Calculated properties

Q: What does DFT (PBE) give for ordered Cd0.5Zn0.5S [P3m1, no. 156] (P3m1 ordering, 25% unlike pairs)?
A: The atomic volume is 22.9 Å³/atom.

Q: What does DFT (PBE) give for NdNi2Bi2 [P4/nmm]?
A: The formation energy per atom is -0.33 eV per atom.

Q: What does rev-vdW-DF2 give for Hf2ZrTi3N6 [Cm]?
A: The mean density of states in a window of roughly ±0.4 eV centred on EF is 0.374 states/eV per atom.

Q: What does BLYP+D3 give for an atomically thin sheet of In6S2Se3Te (remark: doubtful)?
A: The E_vac − E_CBM is 4.52 eV.

Q: What does PBE0@PBE give for ordered CdSe0.5Te0.5 [P3m1, no. 156]?
A: The calculated minimum direct band gap is 1.546 eV.

Task: estimate the DFT (PBE) result for Ge6Mn20Nd3 [Fm-3m, no. 225].
Answer: formation energy per atom 0.16 eV per atom

Task: estimate the DFT (PBE) result for AgF2Li [Pmn21, no. 31].
Answer: formation energy per atom -1.92 eV per atom

Q: What does DFT (PBEsol) give for PbSi3 [R3m, no. 160] (remark: without LO-TO splitting)?
A: The highest Γ-point phonon frequency is 451 1/cm.

Q: What does PET-MAD-S 1.6 (machine-learned potential) give for ordered Bi2Se0.75S0.25 [P3m1, no. 156] (remark: doubtful: it includes the strain energy of another functional's geometry)?
A: The formation energy per atom is -0.20 eV per atom.

Q: What does r2SCAN+rVV10 give for AlAsGaN [P1, no. 1] (remark: doubtful: it includes the strain energy of another functional's geometry)?
A: The E − E(Cm order, 67% unlike pairs) is -0.893 meV per atom.

Q: What does DFT (PBEsol) give for AlGaInScSe6 [R3, no. 146] (remark: doubtful)?
A: The average electron effective mass is 0.14 m_0.

Q: What does r2SCAN meta-GGA give for Se3SrZr [P63/mmc, no. 194] (remark: doubtful)?
A: The mean density of states in a window of roughly ±0.2 eV centred on EF is 0.092 states/eV per atom.

Task: estimate the r2SCAN meta-GGA result for Y2InAl2N5 [R3m].
Answer: calculated minimum direct band gap 1.680 eV

Task: estimate the rVV10 result for ordered Sc0.875In0.125N [C2/m, no. 12].
Answer: calculated minimum direct band gap 0.478 eV

Task: estimate the DFT (PBEsol) result for InBP2 [R3m] (at 1.5 GPa).
Answer: electronic density of states at the Fermi level N(EF) 0.119 states/eV per atom

Task: estimate the GFN1-xTB (tight binding) result for zinc-blende BP ((001)-plane biaxial strain: +2.4%, cell clamped out of plane).
Answer: calculated band gap Eg 1.87 eV
Experiment gives unstrained BP (F-43m) a band gap of 2.0 eV (300 K).